Simulation summary

Q: What does rMS-RPBEl give for Ba₂SrMg (F4̄3m)?
A: The formation energy is 0.07 eV/atom.

Task: estimate the DFT-r2SCAN result for Cs₄Cu₄Te₃Se (Cm) (-4.5% axial strain in the [100] direction).
Answer: lowest optical phonon frequency at Γ (imaginary shown as negative) 15.59 cm^-1, mean clamped-ion dielectric constant 4.231 and long-wavelength index of refraction (isotropic average) 2.057

Task: estimate the AM05 result for Cu₅Pd (R32).
Answer: density of states within about 0.2 eV of the Fermi energy 0.345 states/eV per atom

Task: estimate the DFT (LDA) result for wolframite InTaO4 (P2/c) (+1% uniaxial strain along [010]).
Answer: theoretical direct gap E_g,dir 3.731 eV

Q: What does rev-vdW-DF2 give for Pd6InSn (Fm-3m)?
A: The density of states within about 0.2 eV of the Fermi energy is 0.644 states/eV per atom.

Task: estimate the GFN1-xTB (tight binding) result for Si₂CGe (P3m1) (biaxial ε_∥ = +0.8%, (0001) plane).
Answer: average volume per atom 16.8 Å³ per atom

Task: estimate the DFT-r2SCAN result for ScPt₂Cd (I4̄m2).
Answer: product of resistivity and electron mean free path in the ab plane 14.79 10⁻¹⁶ Ω m² and ρλ along the c-axis 17.49 10⁻¹⁶ Ω m²

Task: estimate the PBEsol+D3 result for α-cadmium diphosphide (uniaxially strained by -1.5% along [010], zero transverse strain).
Answer: E_strain 1.600 meV/atom and uniaxial stress (tension positive) -1.569 GPa

Task: estimate the optB88-vdW result for VB₃ (R3̄m).
Answer: formation energy -0.39 eV/atom

Task: estimate the DFT-HSE06 result for SrAu₂Zn (R3̄m).
Answer: density of states within about 0.2 eV of the Fermi energy 0.337 states/eV per atom and mean carrier speed at the Fermi energy 9.704 10⁵ m/s

Q: What does DFT-HSE06 give for MgSn₄Se₅ (R3̄m)?
A: The average volume per atom is 26.0 Å³ per atom.

Q: What does DFT-HSE06 give for EuAg₂Si₂ (I4/mmm)?
A: The average volume per atom is 19.8 Å³ per atom.
Experiment gives EuAg2Si2 (I4/mmm) a volume of 19.48 Å³/atom (diffraction).